| Crystal | Symmetry | System | Functional | Remark | Result | experiment |
|---|---|---|---|---|---|---|
| FrAuSe | Cmcm | (100)-oriented surface, 7.3 Å thick film | PET-MAD-S 1.6 (machine-learned potential) | - | surface energy 0.2 J/m^2 | - |
| ε-Ni3N | - | Ni-site Cu, site fraction 1/18 | PET-OMat-S (machine-learned potential) | - | substitutional energy 0.5 eV | - |
| Nb2Au | P4/nmm | (100) surface, 5.0 Å film | DFT (PBEsol) | - | DOS within ~0.2 eV of EF 0.786 states/eV per atom | - |
| Sc4HfPd5 | P4/mmm | (110)-oriented surface, 9.2 Å thick film | hybrid DFT (HSE06) | - | vacuum work function 3.6 eV | - |
| Fe3Co2Pt4Ni | Pmm2 | - | hybrid DFT (HSE06) | - | magnetic moment 1.6 μ_B/atom | - |
| TiCoGe | P31m | Ge-site Pd (next to 3 Co and 6 Ti), site fraction 1/9 | r²SCAN+rVV10 | doubtful | substitutional energy 1.3 eV | - |
| Na2TcI6 | R-3 | I-site Cl, site fraction 1/24 | OFR2 | - | DOS within ~0.4 eV of EF 0.837 states/eV per atom | - |
| Mg12RhIn3 | P4/mmm | Tl substituting for In (site 2 of 2), 1 in 6 | DFT (PBEsol) | - | DOS within ~0.4 eV of EF 0.436 states/eV per atom | - |
| Sc5Zr3N8 | R-3m | N-site C (next to 3 Sc and 3 Zr), site fraction 1/16 | DFT (r2SCAN) | - | DOS within ~0.4 eV of EF 0.184 states/eV per atom | - |
| delafossite AgAlO2 | R-3m | - | hybrid DFT (HSE06) | - | calculated width of the largest electronic gap close to EF 2.834 eV; calculated E_LUMO − E_HOMO 2.834 eV | band gap = 3.2 eV (3-layer polytype, powder, diffuse reflectance) |
| Cr8N | P42/mnm | (100)-oriented surface, 8.2 Å thick film | DFT (LDA) | - | calculated band gap Eg 0.0 eV | - |
| InCdBr3 | Pnma | (010) surface, 8.1 Å film | N12 | - | calculated band gap Eg 3.0 eV | - |
| delafossite CuAlO2 | R-3m | Al-site Se, site fraction 1/7 | r²SCAN+rVV10 | - | total spin magnetic moment of the cell 1 Bohr magnetons; largest on-site spin moment 0.359 Bohr magnetons | - |
| AgAu3Hg4Se2S2 | P1 | - | PET-MAD-S 1.6 (machine-learned potential) | doubtful: it relaxed to a cell whose proportions differ from the given one's by over 8% | E_form -0.2 eV/atom | - |
| MgRhNiIn | F-43m | (110)-oriented surface, 4.4 Å thick film | r²SCAN+rVV10 | - | DOS within ~0.2 eV of EF 0.593 states/eV per atom | - |
| HfTiCu2Ge4 | P4mm | - | DFT (r2SCAN) | - | lattice parameter a 3.724 Å; lattice parameter c 8.936 Å | - |